At the HSE03 level, a Ge dopant on an Al site in Hf2RhAl3 (R-3m, rhombohedral) (8.33% Ge) shows a density of states within about 0.4 eV of the Fermi level of 0.569 states/eV per atom. According to HSE, a neutral vacant S site (site 6 of 6) in Cd4Zn3S6Se (R3m, rhombohedral) (42-atom cell) has a computed widest gap near the Fermi level of 1.851 eV and a computed gap between filled and empty levels of 1.851 eV. According to MACE-MPA-0 (machine-learned potential), TlFeSe2 (C2/m, monoclinic) (remark: not the ground state; doubtful: it relaxed to a cell whose proportions differ from the given one's by over 8%) has a volume of 26 Å³/atom. Measurements on TlFeSe2 (C2/m) find a volume of 25.75 Å³/atom (diffraction). At the v2-sregTM level, MnAgIn2Se2S2 (Fmm2, orthorhombic) shows a density of states within about 0.4 eV of the Fermi level of 0.300 states/eV per atom, a spin polarisation near the Fermi level of -46.15 % and a largest spin moment on one atom of 4.019 μB. According to GGA-PBEsol, a Sc dopant on a Sr site in SrMgH4 (Cmc2_1, orthorhombic) (1 in 8) has a lattice constant a of 3.862 Å, a lattice constant b of 13.18 Å, a lattice constant c of 5.524 Å and a change in volume per atom of -2.781 %. According to HISS, Au4Cu4In(100) (I4/m, tetragonal) (12.1 Å film) has a computed band gap of 0.0 eV. At the r2SCAN+rVV10 level, a neutral Ar interstitial in Nb6Mn3O11 (P-3m1) (40-atom cell, from the pure elements) (remark: not the ground state; doubtful: it includes the strain energy of another functional's geometry) shows a formation energy of 5.2 eV. At the MACE-MPA-0 (machine-learned potential) level, Nb substituting for Np in NpSi2 (C2/c) (1 in 8) shows a substitution energy of 1.2 eV. At the HSE level, cubic perovskite SrSiO3 shows a computed widest gap near the Fermi level of 4.732 eV and a computed gap between filled and empty levels of 4.732 eV. At the GGA-PBEsol level, the (110) surface of Ba3SrCa2 (P4/mmm) (9.9 Å film) shows a computed band gap of 0.0 eV. According to LDA, tetragonal NaAlH4(101) (4.5 Å film) has an ionization potential of 6.5 eV. At the MACE-MPA-0 (machine-learned potential) level, ZrCo6Si6 (P6/mmm, hexagonal) shows a volume of 12 Å³/atom.